With DFT-LDA, we obtain for orthorhombic Ni2SiAs [Pmn21] (constrained to the Ni2GaAs lattice) (remark: doubtful) a density of states at the Fermi level of 0.417 states/eV per atom.

With GGA-PBE, we obtain for CaCrO4 [I41/amd] a volume of 14.2 Å³/atom. Experimentally, it has a volume of 13.89 Å³/atom (diffraction).

With HSE06@PBE, we obtain for trigonal Cd6Te5Se [P31m] (ε_biax = +2.4% in the (0001) plane, all other strains zero) a calculated band gap of 1.10 eV.

With r²SCAN, we obtain for TiTaVSi6 [P2] a density of states within about 0.2 eV of the Fermi level of 0.276 states/eV per atom.